DFT results

With PET-OMat-S (machine-learned potential), we obtain for B2 IrAl (Pm-3m) (-1.5% biaxial strain in the (001) plane) (remark: without LO-TO splitting) a highest Γ-point phonon frequency of 289 1/cm.
Experiment gives unstrained InSb (zincblende, F-43m) a highest zone-centre phonon of 179.6 cm⁻¹ (300 K, polarized micro-Raman). Calculations on InSb (indium monoantimonide) (lattice fixed to that of GaSb) with PBEsol (remark: without LO-TO splitting) yield a highest Γ-point phonon frequency of 223 1/cm.
Calculations on Nowotny–Juza lithium zinc nitride with PBEsol (remark: without LO-TO splitting) yield a highest Γ-point phonon frequency of 483 1/cm.
With PBEsol, we obtain for HfSiC2 (R3m, rhombohedral) (remark: without LO-TO splitting) a highest Γ-point phonon frequency of 782 1/cm.
With PBEsol, we obtain for AlB2-type scandium diboride (P6/mmm, hexagonal) (-1.6% isotropic strain within the (10-10) plane) (remark: without LO-TO splitting) a highest Γ-point phonon frequency of 819 1/cm.
Calculations on MoWCSi (P3m1, trigonal) with MACE-MPA-0 (machine-learned potential) (remark: without LO-TO splitting) yield a highest Γ-point phonon frequency of 506 1/cm.
With r2SCAN, we obtain for Ni3Mg2N (R-3m, rhombohedral) (remark: without LO-TO splitting) a highest Γ-point phonon frequency of 432 1/cm.
Calculations on hexagonal vanadium diboride with PBEsol (remark: without LO-TO splitting) yield a highest Γ-point phonon frequency of 940 1/cm.
With PBEsol, we obtain for rock-salt TiN (Fm-3m) (remark: without LO-TO splitting) a highest Γ-point phonon frequency of 534 1/cm.
With PBE, we obtain for rock-salt yttrium monoantimonide (remark: without LO-TO splitting) a highest Γ-point phonon frequency of 159 1/cm.
With PBEsol, we obtain for VTaC2 (R3m, rhombohedral) (remark: without LO-TO splitting) a highest Γ-point phonon frequency of 670 1/cm.
Calculations on In4P3As (P-4m2, tetragonal) with PBEsol (remark: without LO-TO splitting) yield a highest Γ-point phonon frequency of 321 1/cm.
Calculations on NbTa (Pm-3m, cubic) with r2SCAN (remark: without LO-TO splitting) yield a highest Γ-point phonon frequency of 193 1/cm.
With PET-OMat-S (machine-learned potential), we obtain for YAs (Fm-3m) (on the lattice of YSb) (remark: without LO-TO splitting) a highest Γ-point phonon frequency of 99 1/cm.
Calculations on vacancy-ordered double perovskite rubidium hexabromostannate(IV) with PBEsol (remark: without LO-TO splitting) yield a highest Γ-point phonon frequency of 211 1/cm.
Calculations on B2 ZrRu (Pm-3m) with MACE-MPA-0 (machine-learned potential) (remark: without LO-TO splitting) yield a highest Γ-point phonon frequency of 162 1/cm.